## Ga₂AlBN₄ (P-42m, No. 111), +2.25% shear strain between [100] and [001]
DFT-PBEsol results
computed band gap: 2.9 eV

## ZrPtGe (F-43m), at 6 GPa
LDA (VWN)+SOC results
computed band gap: 1.1 eV

## BaPdGa (P-6m2, No. 187)
WC results
lowest zone-center optical phonon frequency (negative if imaginary): 75.04 cm^-1

## Li₃PO₄ (I-42m, No. 121)
MACE-MPA-0 (machine-learned potential) results
volume: 10 Å3/atom
lab value: Li3PO4 (Pnma): volume = 9.89 Å³/atom (diffraction)

## YK₂BiSeS₃ (Pm, No. 6)
DFT (LDA) results
remark: doubtful: it includes the strain energy of another functional's geometry
heat of formation: -1.4 eV/atom

## InZrCu₄ (F-43m, No. 216)
DFT-PBEsol results
bulk modulus: 144 GPa

## ordered W₀.₇₅Mo₀.₂₅S₀.₇₅Se₁.₂₅ (P3m1, No. 156), +1% biaxial strain in the (0001) plane
PET-OMAD-S+D3(BJ) (machine-learned potential) results
volume: 18 Å3/atom

## ordered Na₀.₇₅Li₀.₂₅HSe (P1, No. 1)
PET-MAD-S 1.6+D3(BJ) (machine-learned potential) results
remark: doubtful
bulk modulus: 13 GPa

## ordered In₀.₂₅Ga₀.₇₅P₀.₂₅As₀.₇₅ (Amm2, No. 38)
GFN1-xTB (tight binding) results
remark: without LO-TO splitting
maximum zone-center phonon frequency (no LO-TO splitting): 290 cm^-1

## Mg2RuH6 (Fm-3m)
optB88-vdW results
volume: 8 Å3/atom

## K5H4F (R-3m)
DFT-r2SCAN results
volume: 22 Å3/atom

## CaZnO2 (P3121)
DFT-r2SCAN results
average electron effective mass: 0.40 m_0

## CoPdSn₂ (P-3m1, No. 164)
DFT-PBEsol results
directionally averaged resistivity–mean free path product: 9.303 10⁻¹⁶ Ω m²
basal-plane ρλ: 7.299 10⁻¹⁶ Ω m²
ρλ figure of merit for c-axis transport: 20.62 10⁻¹⁶ Ω m²
Poisson's ratio (Hill): 0.340
polycrystalline longitudinal sound velocity: 4.573 km s⁻¹
transverse elastic wave velocity in the polycrystal: 2.253 km s⁻¹

## ordered GeAs₀.₂₅P₀.₇₅ (I4mm, No. 107), at 6 GPa
DFT-r2SCAN results
DOS near E_F (about ±0.2 eV): 0.183 states/eV per atom

## In₃Te₄ (R-3m, No. 166)
HSE06+D3(BJ) results
DOS near E_F (about ±0.2 eV): 0.175 states/eV per atom

## L12 Fe₃Al (Pm-3m, No. 221)
DFT-HSE06 results
computed band gap: 0.0 eV
lab value: Fe3Al (Fm-3m): band gap = 0 eV (metallic, no gap)